Calculated properties

TaNiGa in Cmcm
functional: r2SCAN
volume: 13.8 A^3/atom

Hf2CO in P4/mmm
functional: r2SCAN
volume: 12.0 A^3/atom

orthorhombic CaCuO3 (calcium copper oxide) in Pnma
functional: r2SCAN
volume: 10.5 A^3/atom

LiNbO3-type zinc tin trioxide in R3c
functional: r2SCAN
volume: 11.3 A^3/atom

monoclinic ZrTlCsTe2Se in P2_1/c
functional: r2SCAN
volume: 38.0 A^3/atom

weberite Naples yellow in Ima2
functional: PBEsol
volume: 14.1 A^3/atom
expt.: volume 13.93 Å³/atom (diffraction)

orthorhombic TiNiB (titanium nickel boride) in Cmcm
functional: r2SCAN
volume: 10.4 A^3/atom

tetragonal Li2SrTiS4 (lithium strontium titanium sulfide) in I-42m
functional: r2SCAN
volume: 21.6 A^3/atom